DFT results

According to HSE06, corrected for spin-orbit coupling, wurtzite MgTe (P63mc) has an E_form of -1.03 eV/atom. Measurements on it find a formation enthalpy of -208 kJ/mol, or -1.08 eV/atom (powder, tabulated experimental enthalpy).
According to PBE, C15 yttrium dialuminide has an E_form of -0.54 eV/atom. In the lab, YAl2 (Fd-3m) shows a formation enthalpy of -151 kJ/mol (298 K).
At the SCAN level, NaCl-type cesium fluoride shows an E_form of -2.88 eV/atom. In experiments on it, the formation enthalpy is -131.7 kcal/mol, or -2.856 eV/atom (NaCl type, 298 K).
At the rev-vdW-DF2 level, tetragonal CsAuBr3 perovskite (I4/mmm) shows an E_form of -0.92 eV/atom.
At the HSE06 level, MgCu2-type Zn2Zr shows an E_form of -0.33 eV/atom. Measurements on it find a formation enthalpy of -148 kJ/mol (298 K).
At the r²SCAN level, tetragonal thorium oxytelluride (P4/nmm, no. 129) (remark: it relaxed far from the starting structure) shows an E_form of -2.90 eV/atom.
According to vdW-DF-cx, monoclinic B3Ca5FO9 (Cm, no. 8) has an E_form of -3.11 eV/atom.
At the LAK level, anti-ReO3 cuprous nitride shows an E_form of 0.18 eV/atom. In the lab, it shows a formation enthalpy of 74.4 kJ/mol (D0_9, 298.15 K).
At the B3LYP level, chalcopyrite AgAlS2 (I-42d) shows an E_form of -1.04 eV/atom.
At the OFR2 level, B2 GaRu shows an E_form of -0.27 eV/atom. As measured, GaRu (Pm-3m) has a formation enthalpy of -70.8 kJ/mol (give or take 0.024, by direct synthesis calorimetry).
At the PBEsol level, B2 HfRh shows an E_form of -0.83 eV/atom. Experiment gives it a formation enthalpy of -191.6 kJ/mol (experimental value quoted from Topor and Kleppa).
At the MS2 level, wurtzite-derived beryllium silicon nitride shows an E_form of -1.29 eV/atom.
According to HSE06, triclinic iron pyroborate (P-1, no. 2) has an E_form of -2.12 eV/atom.
According to PBEsol, monazite cerium orthophosphate has an E_form of -2.97 eV/atom. Experimentally, it has a formation enthalpy of -1964 kJ/mol (powder, 298 K, oxide melt solution calorimetry).
At the LDA level, CdP4 (P21/c) shows an E_form of -0.08 eV/atom.
At the r2SCAN+D3 level, cubic Laves phase Al2Lu shows an E_form of -0.55 eV/atom.
According to PBE, siderite (ferrous carbonate) has an E_form of -1.17 eV/atom. Experiment gives it a formation enthalpy of -740.6 kJ/mol (298 K).
According to PBE, Heusler Co2MnSn has an E_form of -0.09 eV/atom. As measured, Co2MnSn (Fm-3m) has a formation enthalpy of -62.5 kJ/mol (give or take 0.029, at 298 K, by direct synthesis calorimetry).
According to vdW-DF3-opt2, BaCuTeF (P4/nmm) has an E_form of -2.02 eV/atom.
At the revPBE+D3 level, Al2Mg3O12Si3 garnet shows an E_form of -2.85 eV/atom. Experimentally, it has a formation enthalpy of -6290.8 kJ/mol, or -3.26 eV/atom (pyrope, 298 K, calorimetric).
According to HSE06, corrected for spin-orbit coupling, CaPtO3 (Cmcm) has an E_form of -1.63 eV/atom.
At the HSEsol level, alpha-indium(I) chloride shows an E_form of -0.84 eV/atom. In the lab, it shows a formation enthalpy of -186.2 kJ/mol, or -0.9649 eV/atom (cubic, 298 K).
At the MS2 level, orthorhombic cobalt gallate (Imma, no. 74) shows an E_form of -1.67 eV/atom.
At the revPBE level, tetragonal lanthanum oxychloride (P4/nmm, no. 129) shows an E_form of -3.03 eV/atom. Experiment gives it a formation enthalpy of -243.8 kcal/mol, or -3.524 eV/atom (298 K).